WMoO6 (Amm2) / GW (G0W0 from PBE) / calculated band gap E$_g$: 2.5 eV
ordered Ge$_{0.5}$Si$_{0.5}$O$_2$ (F-43m) / HSE06 hybrid DFT / calculated band gap E$_g$: 6.0 eV
ordered W$_{0.5}$Mo$_{0.5}$B$_2$ (P-3m1), +2.4% biaxial strain in the (0001) plane / WC / calculated band gap E$_g$: 0.0 eV
ZrSSe, two-dimensional (2D) nanosheet, +0.5% biaxial strain in its plane / optB86b-vdW / calculated band gap E$_g$: 0.7 eV
PbHgSe$_2$ (P3m1) / HSE06@PBE / calculated band gap E$_g$: 1.0 eV
BiSbSe$_2$Te (R3m), +2.4% biaxial strain in the (0001) plane / GW (G0W0 from PBE) / calculated band gap E$_g$: 0.5 eV [lab value: unstrained BiSbSe2Te (alloy, R-3m): band gap 0.16 eV (300 K, onset of infrared transmittance)]
GaAlN2 (P3m1), at 0.5 GPa / GW (G0W0 from PBE) / calculated band gap E$_g$: 4.1 eV
ZnGaPS (R3m) / HSE06@PBE / calculated band gap E$_g$: 2.8 eV
ordered Rb$_{0.5}$Li$_{0.5}$F (C2/c), -1% uniaxial strain along [100] / DFT (PBEsol) / calculated band gap E$_g$: 6.4 eV
ordered AuCl$_{0.5}$Br$_{0.5}$ (I4$_1$md), -3.6% biaxial strain in the (001) plane / PBE0@PBE / calculated band gap E$_g$: 3.5 eV
V₇WCN₅ (Amm2), [100]–[010] shear strain: +3.6% / DFT (PBE) / calculated band gap E$_g$: 0.0 eV
Pb2Si2Ge3C (Fmm2) / rev-vdW-DF2 / calculated band gap E$_g$: 0.0 eV
spinel cadmium thiochromite (Fd-3m), spins alternating (001) planes / HSE06 hybrid DFT / calculated band gap E$_g$: 2.3 eV [lab value: CdCr2S4 (Fd-3m): optical gap 1.57 eV (optical absorption edge at room temperature)]
CaCdZnS$_3$ (P3m1), -1% biaxial strain in the (0001) plane / r2SCAN meta-GGA / calculated band gap E$_g$: 1.9 eV
zinc-blende AlP (F-43m) / DFT (PBE) / calculated band gap E$_g$: 1.6 eV [lab value: band gap 2.45 eV (300 K)]
Zr2TiO6 (P-3m1) / BLYP / calculated band gap E$_g$: 1.9 eV